Computed values

| compound | space group | case | observed | method | remark | result |
|---|---|---|---|---|---|---|
| orthorhombic Ba2CuSe3 | Immm | - | - | r2SCAN+D4 | - | electronic DOS in a window of about ±0.2 eV centered on the Fermi energy 0.122 states/eV per atom |
| TaNi2Ga | Fm-3m | - | - | HSE06 | - | electronic DOS in a window of about ±0.2 eV centered on the Fermi energy 0.333 states/eV per atom; Fermi-surface average of vF 5.365 10⁵ m/s |
| Ge5SSe3Te | R3m | - | - | HSE06 | - | average volume per atom 23.6 Å3/atom |
| trigonal B6P2AsSb3 | P3m1 | - | - | PBEsol | - | average volume per atom 15.0 Å3/atom |
| trigonal Al3PAs2 | P3m1 | - | - | GFN1-xTB (tight binding) | - | lowest zone-centre optic mode frequency (negative when imaginary) 45.46 cm-1 |
| tetragonal Cs2RbTlCl4 | I4/mmm | [001] axis strained by +2%, remaining dimensions unchanged | - | r2SCAN0 | - | calculated smallest valence-to-conduction band gap at the same k-point 5.981 eV; energy relative to the unstrained structure 1.388 meV per atom; σ (uniaxial, tension positive) 0.661 GPa |
| rhombohedral K7TaO6 | R3 | - | - | MACE-MPA-0+D3(BJ) (machine-learned potential) | - | average volume per atom 18.0 Å3/atom |
| rhombohedral MgHgZn3S5 | R3m | - | - | r2SCAN | - | average volume per atom 21.4 Å3/atom |
| hexagonal niobium(IV) selenide | P63/mmc | - | - | r2SCAN+D3(BJ) | - | electronic DOS in a window of about ±0.4 eV centered on the Fermi energy 0.605 states/eV per atom |
| ZnGa3Y4 | Imm2 | - | - | PET-OMAD-S (machine-learned potential) | - | average volume per atom 22.7 Å3/atom |
| monoclinic In2AlGaTe4 | C2 | - | - | PBEsol | - | bulk modulus B 8 GPa |
| monoclinic copper germanium sulphide | - | [001] axis strained by +1.6%, remaining dimensions unchanged | unstrained Cu2GeS3 (Cc): band gap = 1.65 eV (powder, 295 K, quantum-efficiency edge) | r2SCAN+D3(BJ) | - | calculated smallest valence-to-conduction band gap at the same k-point 0.427 eV |
| tetragonal BaCdAgGe2 | I-4m2 | - | - | PET-OMAD-S (machine-learned potential) | - | bulk modulus B 57 GPa |
| Ba4SnGe3O12 | P1 | - | - | r2SCAN+D3(BJ)-ATM | - | electron effective mass m* 0.55 m_e |
| Bi4As2Se3 | P-3m1 | -1% uniaxial strain along [1-100] | - | SevenNet-l3i5+D3(BJ) (machine-learned potential) | - | energy relative to the unstrained structure 0.383 meV per atom; σ (uniaxial, tension positive) -0.450 GPa |
| orthorhombic ZrCl3Br | Pmn21 | - | - | r2SCAN+D3(BJ) | without LO-TO splitting | ω_max(Γ) 418 cm-1 |
| rhombohedral ordered Sn0.4Si0.6 | R-3m | - | - | BEEF-vdW | - | electronic DOS in a window of about ±0.2 eV centered on the Fermi energy 0.029 states/eV per atom |
| tetragonal MnAl2 | P4/mmm | - | - | PBEsol | - | total magnetic moment per atom 0.39 μB per atom |
| tetragonal CuPt4 | I4/m | -0.8% (001) biaxial strain | - | HSE06 | - | calculated VBM–CBM gap 0.00 eV |
| AlB2-type tantalum diboride | - | +2.4% (10-10) biaxial strain | unstrained TaB2 (P6/mmm): volume = 8.98 Å³/atom (diffraction) | HSE06 | - | average volume per atom 9.4 Å3/atom |
| orthorhombic PtIr3Ge2Si2 | Amm2 | - | - | SevenNet-0 (machine-learned potential) | without LO-TO splitting | ω_max(Γ) 297 cm-1 |
| orthorhombic ordered AlP0.8Sb0.2 | Imm2 | - | - | PET-OMAD-S (machine-learned potential) | - | average volume per atom 21.9 Å3/atom |
| trigonal TiMoN | P31m | - | - | revTPSS | - | electronic DOS in a window of about ±0.2 eV centered on the Fermi energy 0.466 states/eV per atom |
| tetragonal TiIrAg2 | P4/mmm | - | - | HSE06 | - | electronic DOS in a window of about ±0.2 eV centered on the Fermi energy 0.234 states/eV per atom; degree of spin polarisation around EF 52.50 %; highest spin moment of any atom 0.952 μ_B |